Calculated properties

| formula | space group | functional | formation energy [eV per atom] | measured |
|---|---|---|---|---|
| NbFeBe | Imma | r2SCAN meta-GGA | -0.12 | - |
| Ag24TeS7F8 | R3 | r2SCAN meta-GGA | -0.56 | - |
| Pb7Ni8SnI8O48 | C2 | HSE06 hybrid DFT | -0.71 | - |
| D023 hafnium trialuminide | - | DFT (PBEsol) | -0.41 | formation enthalpy -148 kJ/mol (powder, 300 K, high-temperature direct drop calorimetry) |
| SmHfF7 | P21/c | r2SCAN meta-GGA | -4.25 | - |
| Ti2Si2O7 | C2/m | PBE0 | -3.01 | - |
| scheelite lanthanum niobate | - | HSE06 hybrid DFT | -3.27 | - |
| silver indium molybdate | P2/c | HSE06 hybrid DFT | -1.64 | - |